Within DFT (PBE), bismuth orthotantalate (space group Cmc2$_1$) (under uniaxial strain of -0.75% in the [100] direction) is found to have a lattice parameter a of 3.914 Å, a unit cell dimension b of 15.56 Å, a lattice constant c of 5.720 Å, a ρ of 8.652 g/cm3, a nearest-neighbor distance averaged over all atoms of 2.038 Å and a d$_{min}$(O–first shell) of 1.890 Å. In experiments on unstrained BiTaO4 (phase not stated), the density is 9.149 g/cm³ (from XRD lattice parameters).

ScLaB$_2$S$_6$ (space group R$\bar{3}$) was studied in DFT (r2SCAN), where its lattice parameter a equals 6.145 Å, its lattice constant c equals 20.22 Å, its ρ equals 2.997 g/cm3 and its nearest-neighbor distance averaged over all atoms equals 2.002 Å.

Within DFT (PBEsol), Na$_2$Si$_2$Se$_5$ (space group Cmcm) (-1.5% equibiaxial strain in (100)) is found to have a lattice parameter a of 13.45 Å, a unit cell dimension b of 12.95 Å, a lattice constant c of 10.69 Å, a ρ of 3.545 g/cm3, a nearest-neighbor distance averaged over all atoms of 2.413 Å and a d$_{min}$(Na–first shell) of 2.948 Å. When unstrained Na2Si2Se5 (phase not stated) is measured, the density is 3.47 g/cm³ (orthorhombic, experimental density).

cubic sodium wolframate (under 20 GPa) was studied in DFT (PBE), where its lattice parameter a equals 8.605 Å, its ρ equals 6.125 g/cm3, its nearest-neighbor distance averaged over all atoms equals 1.900 Å, its d$_{min}$(Na–first shell) equals 2.200 Å, its longest Na–neighbour distance in the first coordination sphere equals 2.200 Å and its volume change equals -19.48 %. Experimentally, Na2WO4 (cubic spinel, Fd-3m) at ambient pressure has a = 9.122 Å (ceramic, 300 K, powder XRD).

Within DFT (PBE), Ni$_6$Y$_3$Si$_2$ (space group Im$\bar{3}$m) (under uniaxial strain of +1.2% in the [111] direction) is found to have a lattice parameter a of 8.810 Å, a ρ of 6.558 g/cm3, a nearest-neighbor distance averaged over all atoms of 2.521 Å, a d$_{min}$(Si–first shell) of 2.403 Å and a longest Si–neighbour distance in the first coordination sphere of 2.426 Å.

AlGa$_2$NAs$_2$ (space group P3m1) (+0.75% equibiaxial strain in (0001)) was studied in DFT (PBE), where its lattice parameter a equals 3.833 Å, its lattice constant c equals 9.265 Å, its ρ equals 4.653 g/cm3, its nearest-neighbor distance averaged over all atoms equals 2.213 Å, its d$_{min}$(As–first shell) equals 2.407 Å and its longest As–neighbour distance in the first coordination sphere equals 2.476 Å.

Within DFT (PBEsol), orthorhombic sodium metatantalate (space group Pnma) (under 6 GPa) is found to have a lattice parameter a of 5.466 Å, a unit cell dimension b of 7.678 Å, a lattice constant c of 5.376 Å, a ρ of 7.416 g/cm3, a nearest-neighbor distance averaged over all atoms of 2.038 Å and a d$_{min}$(Na–first shell) of 2.313 Å. Experimentally, NaTaO3 (perovskite type, Pnma) at ambient pressure has a density of 7.119 g/cm³ (X-ray cell volume). Experimentally, NaTaO3 (perovskite, slightly distorted cubic, Pnma) has a = 3.88 Å (298 K, pseudocubic cell, on the paper's own axes).

elemental bismuth-V was studied in DFT (PBE), where its lattice parameter a equals 3.982 Å, its ρ equals 10.99 g/cm3 and its nearest-neighbor distance averaged over all atoms equals 3.449 Å. Experiment gives Bi (rhombohedral, R-3m) a density of 9.8 g/cm³ (298 K).

NbSi$_4$C$_5$ (space group Imm2) (under 4 GPa) was studied in DFT (PBEsol), where its lattice parameter a equals 3.087 Å, its unit cell dimension b equals 15.91 Å, its lattice constant c equals 4.406 Å, its ρ equals 4.072 g/cm3, its nearest-neighbor distance averaged over all atoms equals 1.889 Å and its Nb-site bond length averaged over the 4 nearest neighbours equals 2.089 Å.

TaTi (space group Cmmm) (+0.5% equibiaxial strain in (010)) was studied in DFT (PBE), where its lattice parameter a equals 3.302 Å, its unit cell dimension b equals 4.615 Å, its lattice constant c equals 4.659 Å, its ρ equals 10.70 g/cm3, its nearest-neighbor distance averaged over all atoms equals 2.837 Å and its d$_{min}$(Ti–first shell) equals 2.837 Å.

Au$_3$Pd (space group I4/mmm) (under uniaxial strain of +0.75% in the [001] direction) was studied in DFT (r2SCAN), where its lattice parameter a equals 4.112 Å, its lattice constant c equals 7.985 Å, its ρ equals 17.15 g/cm3, its nearest-neighbor distance averaged over all atoms equals 2.866 Å, its d$_{min}$(Pd–first shell) equals 2.866 Å and its longest Pd–neighbour distance in the first coordination sphere equals 2.908 Å.

Within r2SCAN+D3(BJ), 2H-WSSe (+1% equibiaxial strain in (0001)) is found to have a lattice parameter a of 3.265 Å, a lattice constant c of 12.66 Å, a ρ of 8.378 g/cm3, a nearest-neighbor distance averaged over all atoms of 2.456 Å, a d$_{min}$(Se–first shell) of 2.531 Å and a longest Se–neighbour distance in the first coordination sphere of 2.531 Å.

Zr$_3$HfC$_2$N$_2$ (space group Cm) (+1.5% equibiaxial strain in (100)) was studied in DFT (PBE), where its lattice parameter a equals 10.80 Å, its unit cell dimension b equals 3.330 Å, its lattice constant c equals 5.768 Å, its ρ equals 8.202 g/cm3, its nearest-neighbor distance averaged over all atoms equals 2.322 Å and its d$_{min}$(Zr–first shell) equals 2.326 Å.

strontium magnesium tetrafluoride (space group Cmc2$_1$) (+1% equibiaxial strain in (001)) was studied in DFT (PBE), where its lattice parameter a equals 4.013 Å, its unit cell dimension b equals 14.89 Å, its lattice constant c equals 5.643 Å, its ρ equals 3.703 g/cm3, its nearest-neighbor distance averaged over all atoms equals 2.078 Å and its d$_{min}$(Sr–first shell) equals 2.489 Å. In experiments on unstrained SrMgF4 (Cmcm), the density is 3.9 g/cm³ (X-ray density, X-ray powder diffraction).

Within DFT (PBEsol), SnZnCdO$_4$ (space group Imma) (under uniaxial strain of -3% in the [100] direction) is found to have a lattice parameter a of 5.986 Å, a unit cell dimension b of 6.439 Å, a lattice constant c of 9.196 Å, a ρ of 6.755 g/cm3, a nearest-neighbor distance averaged over all atoms of 2.048 Å and a d$_{min}$(Zn–first shell) of 1.976 Å.

Within DFT (PBEsol), ZrCoLa$_2$O$_6$ (space group P4/mmm) is found to have a lattice parameter a of 3.996 Å, a lattice constant c of 7.854 Å, a ρ of 6.936 g/cm3 and a nearest-neighbor distance averaged over all atoms of 2.083 Å.

Within DFT (PBEsol), Sc3YIn2Ga3N9 (space group P31m) (-3% uniaxial strain along [1-100]) is found to have a lattice parameter a of 5.403 Å, a lattice constant c of 7.751 Å, a ρ of 6.540 g/cm3, a nearest-neighbor distance averaged over all atoms of 2.146 Å, a d$_{min}$(Ga–first shell) of 2.042 Å and a longest Ga–neighbour distance in the first coordination sphere of 2.411 Å.

Within DFT (r2SCAN), Cu$_8$Ag$_2$TaY (space group R3m) (+1% equibiaxial strain in (0001)) is found to have a lattice parameter a of 4.955 Å, a lattice constant c of 24.01 Å, a ρ of 9.697 g/cm3, a nearest-neighbor distance averaged over all atoms of 2.560 Å, a d$_{min}$(Y–first shell) of 2.906 Å and a longest Y–neighbour distance in the first coordination sphere of 3.072 Å.

CoSrSi$_2$O$_6$ (space group C2/c) was studied in PBE+U, where its lattice parameter a equals 9.968 Å, its unit cell dimension b equals 9.254 Å, its lattice constant c equals 5.344 Å and its interaxial angle β in the conventional cell equals 104.1 degrees.

Cs2MnS2 (space group Ibam) (+2% uniaxial strain along [001]) was studied in DFT (PBE), where its lattice parameter a equals 7.380 Å, its unit cell dimension b equals 13.96 Å, its lattice constant c equals 6.656 Å, its ρ equals 3.729 g/cm3, its nearest-neighbor distance averaged over all atoms equals 2.908 Å and its d$_{min}$(S–first shell) equals 2.462 Å. In experiments on Cs2MnS2 (Ibam), a = 7.589, b = 13.781, c = 6.414 Å (diffraction, on the paper's own axes).

Within DFT (PBEsol), ZrMg$_2$O$_4$ (space group Imma) (under uniaxial strain of +3% in the [010] direction) is found to have a lattice parameter a of 6.039 Å, a unit cell dimension b of 6.496 Å, a lattice constant c of 8.505 Å, a ρ of 4.058 g/cm3, a nearest-neighbor distance averaged over all atoms of 2.044 Å and a d$_{min}$(O–first shell) of 2.014 Å.

SnSi$_2$Ge$_3$ (space group I$\bar{4}$m2) was studied in DFT (PBEsol), where its lattice parameter a equals 4.039 Å, its lattice constant c equals 17.25 Å, its ρ equals 4.636 g/cm3 and its nearest-neighbor distance averaged over all atoms equals 2.451 Å.

ordered In$_{0.5}$Al$_{0.5}$Sb (space group P$\bar{4}$m2) (-1.5% equibiaxial strain in (001)) was studied in DFT (PBEsol), where its lattice parameter a equals 4.406 Å, its lattice constant c equals 6.402 Å, its ρ equals 5.149 g/cm3, its nearest-neighbor distance averaged over all atoms equals 2.694 Å, its d$_{min}$(Al–first shell) equals 2.665 Å and its longest Al–neighbour distance in the first coordination sphere equals 2.665 Å.

ordered Sn$_{0.5}$Ge$_{0.5}$O (space group Cm) was studied in rev-vdW-DF2, where its lattice parameter a equals 4.879 Å, its unit cell dimension b equals 4.704 Å, its lattice constant c equals 11.59 Å, its ρ equals 5.579 g/cm3, its nearest-neighbor distance averaged over all atoms equals 1.988 Å and its interaxial angle β in the conventional cell equals 91.08 degrees.